Calculated properties

[WC] manganese bromide MnBr2 (C2/m), pressure: 3 GPa: largest local magnetic moment (spin contribution) = 4.243 μ_B [measured: MnBr2 (CdI2 type, P-3m1) at ambient pressure: ordered moment 5 μB (for Mn)]
[PBE+U] Sr3Ni2O5F2 (I4/mmm): largest local magnetic moment (spin contribution) = 1.470 μ_B
[LDA] manganese zinc telluride MnZnTe2 (R3m) (remark: not the ground state): largest local magnetic moment (spin contribution) = 4.681 μ_B
[LDA] nickel gallium sulfide NiGa2S4 (C2/m), +1.5% strain applied along the [010] axis: largest local magnetic moment (spin contribution) = 0.833 μ_B
[PBE] MnTi2C2 (P4/mbm): largest local magnetic moment (spin contribution) = 0.260 μ_B
[MS2] vanadium sulfide VS2, freestanding sheet: largest local magnetic moment (spin contribution) = 0.904 μ_B
[LDA] NiPS3 (C2/m), shear strain of +4.5% between the [100] and [010] directions: largest local magnetic moment (spin contribution) = 0.952 μ_B [measured: unstrained NiPS3 (monoclinic layered honeycomb, C2/m): ordered moment 1.05 μB (for Ni, quoted from earlier experiment)]
[PBE+U] spinel Mg2VO4, AFM stacking of FM (001) layers: largest local magnetic moment (spin contribution) = 1.122 μ_B
[PBEsol] rubidium lithium molybdenum fluoride Rb2LiMoF6 (Fm-3m): largest local magnetic moment (spin contribution) = 2.497 μ_B
[PBE+U] BaGdAuSi3 (Fddd): largest local magnetic moment (spin contribution) = 6.960 μ_B
[PBE] MnO2 (P42nm): largest local magnetic moment (spin contribution) = 2.511 μ_B [measured: MnO2 (P42/mnm): ordered moment 2.34 μB (for Mn)]
[r2SCAN] cesium rubidium nickel fluoride CsRb2NiF5 (P4/mbm): largest local magnetic moment (spin contribution) = 1.720 μ_B
[PBEsol] beryllium cobalt oxide BeCo3O4 (P3m1), fixed BeMg3O4 cell: largest local magnetic moment (spin contribution) = 2.505 μ_B
[PBE] iron hafnium silicide Fe4Hf3Si6 (I4/mmm): largest local magnetic moment (spin contribution) = 0.000 μ_B
[PBEsol] cesium cobalt zinc chloride Cs6CoZnCl10 (I-42m), -0.8% strain applied along the [110] axis: largest local magnetic moment (spin contribution) = 2.380 μ_B, E_strained − E_unstrained = 0.174 meV/atom, stress along the uniaxial loading direction (positive for tension) = -0.144 GPa
[PBE+U] NaNi5O6 (C2/m): largest local magnetic moment (spin contribution) = 1.740 μ_B